We ran optB88-vdW on ScTe [P6$_3$/mmc, No. 194] (+0.75% (10-10) biaxial strain) and found that its volume is 25.7 A^3/atom. As measured, unstrained ScTe (P63/mmc) has a volume of 24.71 Å³/atom (293 K, diffraction). We ran MS0 on CdBaAsF [P4/nmm, No. 129] and found that its volume is 23.4 A^3/atom. When chalcopyrite InLiTe$_2$ is calculated with r²SCAN+D3(BJ)-ATM, the volume is 32.7 A^3/atom. When Cu4MgSn [C2/m] is calculated with r2SCAN, the volume is 14.4 A^3/atom. When CH$_6$F$_6$N$_3$As [R-3m, No. 166] (at 6 GPa) is calculated with r²SCAN+D3(BJ), the volume is 7.9 A^3/atom. We ran PET-OMAD-S+D3(BJ) (machine-learned potential) on C6H8N2O2 [P21/c] (+1% biaxial strain in the (010) plane) and found that its volume is 8.4 A^3/atom. In experiments on unstrained C6H8N2O2 (P21/c), the volume is 8.64 Å³/atom (173 K, diffraction). When Pd$_4$Au$_3$ [I4/mmm, No. 139] is calculated with r2SCAN, the volume is 16.2 A^3/atom. When HfCuGa2 [Cmcm] is calculated with PET-MAD-S 1.6 (machine-learned potential), the volume is 15.7 A^3/atom. We ran PBEsol on ZrTiPd2Si2 [R3m] (+2.4% biaxial strain in the (11-20) plane) and found that its volume is 17.8 A^3/atom. We ran SevenNet-0 (machine-learned potential) on MoMg$_3$N$_4$ [Pmn2$_1$, No. 31] (+0.75% (010) biaxial strain) and found that its volume is 13.2 A^3/atom. We ran MACE-MPA-0 (machine-learned potential) on YBiO3 [P-3m1] and found that its volume is 14.8 A^3/atom. We ran r2SCAN on TiHfSi [P4/nmm, No. 129] and found that its volume is 17.1 A^3/atom. We ran PET-OMAD-S (machine-learned potential) on In$_2$CdSiO$_6$ [R3, No. 146] ([0001] axis strained uniaxially by +4.5%) and found that its volume is 11.5 A^3/atom. When Mo$_5$Ti$_3$ [Im-3m, No. 229] is calculated with TM, the volume is 15.6 A^3/atom. We ran LDA on MgRbSb [P4/nmm, No. 129] and found that its volume is 31.5 A^3/atom. We ran MACE-MPA-0 (machine-learned potential) on LaPdPtGe2 [F222] (I-4m2 order) and found that its volume is 19.7 A^3/atom.